First-principles data

PET-MAD (a learned potential that was trained on r2SCAN), at its own relaxed structure and not DFT's gives tetragonal LaB4 (lanthanum boride) (space group No. 127) a volume of 11.2 Å³ per atom. Measurements on LaB4 (P4/mbm) find a volume of 11.21 Å³/atom (diffraction).